DFT results

[PBEsol] ordered NaMnP0.25As0.75 (P4mm): computed E_gap = 0.2 eV
[PBE] ordered HfNCl0.75Br0.25, freestanding sheet: computed E_gap = 2.2 eV
[HSE06] CrMoCN (P3m1): computed E_gap = 0.0 eV
[GW (G0W0 from PBE)] CsBr (Pm-3m), on the lattice of CsI: computed E_gap = 6.1 eV [measured: unstrained CsBr (CsCl type, Pm-3m): band gap 7.3 eV (mostly low-temperature values)]
[PBE0@PBE] ordered Ge0.25Si0.75O2 (Cmmm): computed E_gap = 6.7 eV
[PBEsol] Cu, +2% equibiaxial strain in (001): computed E_gap = 0.0 eV [measured: unstrained Cu (Fm-3m): band gap 0 eV (a metal, no gap)]
[PBEsol+D3(BJ)] Ge2SiC (P-4m2), -1% equibiaxial strain in (100): computed E_gap = 0.0 eV
[PBE0@PBE] Li2HfMoO6 (C2), -2.4% equibiaxial strain in (010): computed E_gap = 5.1 eV
[LDA] rock-salt ScAs, +2% (001) biaxial strain, out-of-plane dimension fixed: computed E_gap = 0.0 eV [measured: unstrained ScAs (Fm-3m): band gap 0 eV (metallic, no gap)]
[r²SCANh] 2H-CuAlO2: computed E_gap = 3.2 eV
[GW (G0W0 from PBEsol)] AuAlSe2 (Pmn2_1) (remark: doubtful: the k-points may have missed a band edge, or a crossing of bands): computed E_gap = 0.9 eV
[GW (G0W0 from PBEsol)] Cs3BrI2 (P4/mmm): computed E_gap = 5.9 eV